Simulation summary

Formula; Space group; System; Method; Result; measured
rhombohedral ErNbNi₈Zr₂; R3m, rhombohedral; -; GGA-PBE; "lattice constant a 4.927 Å; lattice constant c 24.05 Å"; -
trigonal CGe₂Si₃; P3m1, trigonal; under biaxial strain of +2% in the (0001) plane; GGA-PBEsol; "lattice constant a 3.716 Å; lattice constant c 9.041 Å; density 3.710 g/cm³; mean distance to the nearest neighbour 2.169 Å; shortest distance from C to its first shell of neighbours 1.902 Å; longest distance from C to its first shell of neighbours 1.902 Å"; -
hexagonal BaCr₆O₁₂Sr₂; P6̄, hexagonal; -; PBE+U; "lattice constant a 9.556 Å; lattice constant c 3.135 Å"; -
BaCaSn2O6; P4/mmm; -2.4% biaxial strain in the (001) plane; LDA; "lattice constant a 3.942 Å; lattice constant c 8.182 Å; density 6.671 g/cm³; mean distance to the nearest neighbour 2.148 Å; shortest distance from O to its first shell of neighbours 1.972 Å; longest distance from O to its first shell of neighbours 2.084 Å"; -
cubic perovskite BaMoO₃; Pm3̄m, cubic; pressure: 20 GPa; GGA-PBE; "lattice constant a 3.938 Å; density 7.649 g/cm³; mean distance to the nearest neighbour 2.132 Å; shortest distance from Mo to its first shell of neighbours 1.969 Å; longest distance from Mo to its first shell of neighbours 1.969 Å; change in volume -8.758 %"; "BaMoO3 (cubic perovskite, Pm-3m) at ambient pressure: density 7.08 g/cm³ (theoretical density); BaMoO3 (perovskite type, Pm-3m) at ambient pressure: a = 4.04 Å"
monoclinic AgCu₂Sn; Pm, monoclinic; -; r²SCAN; "lattice constant a 4.840 Å; lattice constant b 4.413 Å; lattice constant c 5.911 Å; density 9.304 g/cm³; mean distance to the nearest neighbour 2.676 Å; β of the conventional cell 90.47 °"; -
trigonal GeO₈Si₂Ti; P3m1, trigonal; -; r²SCAN; "lattice constant a 5.418 Å; lattice constant c 9.208 Å; density 2.161 g/cm³; mean distance to the nearest neighbour 1.661 Å"; -
tetragonal germanium disulfide; I4̄2d, tetragonal; -; GGA-PBE; "lattice constant a 5.796 Å; lattice constant c 9.089 Å; density 2.975 g/cm³; mean distance to the nearest neighbour 2.251 Å"; "a = 5.48, c = 9.143 Å (diffraction); GeS2 (phase not stated): density 2.94 g/cm³ (287 K)"
L10 iron platinum; P4/mmm, tetragonal; -; GGA-PBEsol; "lattice constant a 2.684 Å; lattice constant c 3.720 Å; density 15.55 g/cm³; mean distance to the nearest neighbour 2.657 Å"; "a = 2.722, c = 3.7 Å (diffraction); FePt (tetraferroplatinum, tetragonal, P4/mmm): density 15.16 g/cm³"
tetragonal Ba₂HfO₆Ti; P4/mmm, tetragonal; pressure: 8 GPa; GGA-PBE; "lattice constant a 5.712 Å; lattice constant c 4.068 Å; density 7.470 g/cm³; mean distance to the nearest neighbour 2.163 Å; mean distance from the Hf site to its 6 nearest neighbours 2.062 Å"; -
tetragonal Ba₂HfO₆Zr; P4/mmm, tetragonal; -; GGA-PBEsol; "lattice constant a 4.164 Å; lattice constant c 8.330 Å; density 7.363 g/cm³; mean distance to the nearest neighbour 2.249 Å; shortest distance from Hf to its first shell of neighbours 2.068 Å; longest distance from Hf to its first shell of neighbours 2.082 Å"; -
orthorhombic O₉Pb₃TiZr₂; Amm2, orthorhombic; pressure: 4 GPa; GGA-PBE; "lattice constant a 4.058 Å; lattice constant b 17.38 Å; lattice constant c 5.887 Å; density 7.968 g/cm³; mean distance to the nearest neighbour 2.071 Å; shortest distance from O to its first shell of neighbours 1.857 Å"; -
tetragonal Mo₄TaTiW₂; P4/mmm, tetragonal; under biaxial strain of +2.25% in the (001) plane; GGA-PBEsol; "lattice constant a 4.556 Å; lattice constant c 6.196 Å; density 12.66 g/cm³; mean distance to the nearest neighbour 2.752 Å; shortest distance from Mo to its first shell of neighbours 2.750 Å; longest distance from Mo to its first shell of neighbours 2.759 Å"; -
cubic CoLa₄Mg; F4̄3m, cubic; -; GGA-PBE; lattice constant a 14.21 Å; a = 14.284 Å (X-ray diffraction)
orthorhombic CoCu₃; Cmmm, orthorhombic; under biaxial strain of +1.5% in the (001) plane; GGA-PBEsol; "lattice constant a 5.117 Å; lattice constant b 7.292 Å; lattice constant c 2.422 Å; density 9.170 g/cm³; mean distance to the nearest neighbour 2.422 Å; shortest distance from Cu to its first shell of neighbours 2.422 Å"; -
tetragonal HfO₈SiSnTi; I4̄m2, tetragonal; pressure: 4 GPa; GGA-PBEsol; "lattice constant a 6.457 Å; lattice constant c 6.404 Å; density 6.233 g/cm³; mean distance to the nearest neighbour 1.808 Å; shortest distance from O to its first shell of neighbours 1.631 Å; longest distance from O to its first shell of neighbours 1.914 Å"; -
monoclinic NbO₅Ta; P2₁/m, monoclinic; -3.6% strain applied along the [010] axis; GGA-PBEsol; "lattice constant a 3.913 Å; lattice constant b 3.694 Å; lattice constant c 13.22 Å; density 6.151 g/cm³; mean distance to the nearest neighbour 1.874 Å; shortest distance from Ta to its first shell of neighbours 1.865 Å"; -
orthorhombic Al₂Ga₃Sb₅; Imm2, orthorhombic; -; GGA-PBEsol; "lattice constant a 4.354 Å; lattice constant b 21.69 Å; lattice constant c 6.116 Å; density 5.013 g/cm³; mean distance to the nearest neighbour 2.652 Å"; -
orthorhombic Co₃NiSi₈; Cmmm, orthorhombic; under biaxial strain of -1.6% in the (010) plane; GGA-PBE; "lattice constant a 7.463 Å; lattice constant b 10.97 Å; lattice constant c 3.735 Å; density 4.999 g/cm³; mean distance to the nearest neighbour 2.306 Å; shortest distance from Co to its first shell of neighbours 2.296 Å"; -
triclinic Se₇Te₂; P1, triclinic; pressure: 1 GPa; GGA-PBEsol; "lattice constant a 6.637 Å; lattice constant b 6.667 Å; lattice constant c 6.708 Å; density 6.013 g/cm³; mean distance to the nearest neighbour 2.521 Å; shortest distance from Se to its first shell of neighbours 2.478 Å"; -
orthorhombic As₄Ga₂In₄NP; C222, orthorhombic; -; GGA-PBE; "lattice constant a 5.804 Å; lattice constant b 17.42 Å; lattice constant c 5.803 Å; density 5.340 g/cm³; mean distance to the nearest neighbour 2.397 Å"; -
monoclinic Bi₂Ge₂Te₅; Cm, monoclinic; under biaxial strain of +1% in the (010) plane; GGA-PBEsol; "lattice constant a 13.69 Å; lattice constant b 6.092 Å; lattice constant c 9.661 Å; density 6.945 g/cm³; mean distance to the nearest neighbour 2.873 Å; shortest distance from Te to its first shell of neighbours 2.740 Å"; unstrained Bi2Ge2Te5 (trigonal, P-3m1): density 7.244 g/cm³ (calculated from lattice parameters)
orthorhombic CoHfNiSi₂; Cccm, orthorhombic; -; GGA-PBEsol; "lattice constant a 5.201 Å; lattice constant b 9.628 Å; lattice constant c 5.220 Å; density 8.953 g/cm³; mean distance to the nearest neighbour 2.346 Å"; -
monoclinic AlBiCo₂; P2₁, monoclinic; -; GGA-PBE; "lattice constant a 4.902 Å; lattice constant b 4.964 Å; lattice constant c 4.987 Å; density 9.684 g/cm³; mean distance to the nearest neighbour 2.483 Å; β of the conventional cell 90.85 °"; -